Computed values

According to evGW0@PBEsol, tetragonal MgBeSe2 (space group P-4m2, no. 115) has a computed band gap E_g of 3.99 eV. According to HSE06 hybrid DFT, CaTaNO2 (space group P4mm) has a formation energy of -2.44 eV/atom. At the TM level, CsYHgF6 (space group P312) (-1% uniaxial strain along [0001]) shows a computed band gap E_g of 3.52 eV. According to r2SCAN+SOC, tetragonal MgYZn2Ga (space group I-4m2, no. 119) has a formation energy of -0.40 eV/atom. According to HSE06 hybrid DFT, Cu3PS4 (space group Pmn21) (+1.6% biaxial strain in the (001) plane, other dimensions held) has a computed direct gap E_g,dir of 2.267 eV. At the DFT (PBEsol) level, tetragonal Tl4H3F (space group I4/mmm, no. 139) (constrained to the K4H3F lattice) shows a computed band gap E_g of 0.00 eV. At the PBEsol+DMFT level, Heusler-type Mn3Si (uniaxial ε_[001] = -3.6%, ε_⊥ = 0) shows a computed band gap E_g of 0.00 eV. In experiments on unstrained Mn3Si (Fm-3m), the band gap is 0 eV (a metal, no gap). At the r2SCAN+SOC level, monoclinic ordered SrCd2Al0.5In0.5Si (space group C2, no. 5) shows a formation energy of -0.29 eV/atom.